hexagonal BaAl2O4 (P63): calculated and measured properties

Band gap
- calculated, r²SCAN+rVV10: 4.68 eV
- calculated, DFT-r2SCAN: 4.76 eV
- calculated, TASK: 6.73 eV
- calculated, r²SCANh: 5.60 eV
- calculated, DFT-HSE06: 5.80 eV
- measured: 6.5 eV (optical gap, roughly, at 10 K, by ultraviolet excitation spectroscopy, on a powder)

Volume
- calculated, r²SCAN+rVV10: 14.71 Å³/atom
- calculated, r²SCANh: 14.78 Å³/atom
- calculated, DFT-r2SCAN: 14.86 Å³/atom
- calculated, DFT-HSE06: 14.86 Å³/atom
- measured: 14.95 Å³/atom (diffraction)